DFT results

TiTaO₄ (space group P2₁/c, #14), neutral tantalum antisite on the titanium site (Ta_{Ti}), 36-atom supercell, referenced to the pure elements; r2SCAN; defect formation enthalpy ΔHf 1.9 eV
Fe₅Sb₄ (1 1 0) (space group I4/m, #87), 13.1-Å-thick slab; r2SCAN; magnetization M 1.3 μB per atom
NaAu₃Co₄O₈ (space group Imm2, #44); r2SCAN (remark: doubtful); electron effective mass 0.88 m_0
LaNbPO (1 0 0) (space group P4/nmm, #129), 10.0-Å-thick slab; HISS (remark: doubtful: it includes the strain energy of another functional's geometry); surface energy 1.5 J/m2
Rh₂ZnPdBi₈ (space group I4/mmm, #139); PET-OMat-S (machine-learned potential); V/N 27 Å³/atom
K2ThSnSe4 (space group P2/m), neutral Th vacancy, 32-atom cell, from the pure elements; SevenNet-0 (machine-learned potential); defect formation enthalpy ΔHf 5.4 eV
InGa6P4As3 (space group Cm), neutral As vacancy (site 3 of 3), 42-atom cell, from the pure elements; r2SCAN (remark: doubtful); defect formation enthalpy ΔHf 3.8 eV
In6AlP3As4 (space group Cm), neutral Al-on-As antisite (site 3 of 4), 42-atom cell, from the pure elements; PBEsol; defect formation enthalpy ΔHf 0.7 eV
orthorhombic CaZrO3 (space group Pnma); rigid-ion Morse (force field); V/N 13 Å³/atom [experiment: volume 12.87 Å³/atom (diffraction)]
In₂AlSb₃ (1 0 0) (space group Cmc2₁, #36), 8.9-Å-thick slab; LDA; vacuum work function 4.8 eV
Hf₂ZrNi (space group P4/mmm, #123); HSE06; calculated E_gap 0.0 eV
BaLaNO (space group R3m), (11-20) surface, 11.3 Å film; r2SCAN; calculated E_gap 1.2 eV
Rh₄Ni (space group I4/m, #87); r2SCAN; V/N 13 Å³/atom
LaIrNi₂ (112̄0) (space group R3m, #160), 6.3-Å-thick slab; PBEsol; mean density of states in a window of roughly ±0.2 eV centred on EF 1.040 states/eV per atom
In₄GaAs₂Sb₃ (1 0 0) (space group I4̄m2, #119), 6.7-Å-thick slab; HSE06; electron affinity (EA) 4.3 eV
Ru₃Co₃Ni₂Al₄ (1 0 0) (space group P2/m, #10), 18.2-Å-thick slab; HSE06; calculated E_gap 0.0 eV
LiSr₂RuO₆ (1 0 0) (space group I4/m, #87), 8.2-Å-thick slab; LDA; magnetization M 0.1 μB per atom
CaCu₂Ge (space group P6₃/mmc, #194), neutral interstitial boron (Bᵢ), 32-atom supercell, referenced to the pure elements; LDA (remark: doubtful: it includes the strain energy of another functional's geometry); defect formation enthalpy ΔHf 1.5 eV
Ca₂IrRhZn₄ (space group Amm2, #38); r2SCAN; mean Ir–neighbor distance (9 nearest neighbors) 2.701 angstrom
Rh₄ScSn₇ (space group Imma, #74), middle impurity pair; HSE06 (remark: doubtful: it includes the strain energy of another functional's geometry); pair binding energy (negative = bound) 0.272 eV
Hf₂TiAl₃ (space group P6₃/mmc, #194); MACE-MPA-0 (machine-learned potential); shear modulus (VRH average) 73.79 GPa; Young's modulus (Voigt–Reuss–Hill average) 186.6 GPa; C11 227.1 GPa; C12 78.76 GPa; C13 87.53 GPa; C33 226.3 GPa
NaLaTiO₄ (1 0 0) (space group P4/nmm, #129), 9.4-Å-thick slab; HSE12s; calculated E_gap 4.5 eV
SrCoO₆At (space group P312, #149); SCAN (remark: doubtful); direction-averaged hole mass mh (harmonic mean) 4.614 m_0
LaY₂ScO₆ (space group Cm, #8); r2SCAN+D3(BJ); electron effective mass 2.05 m_0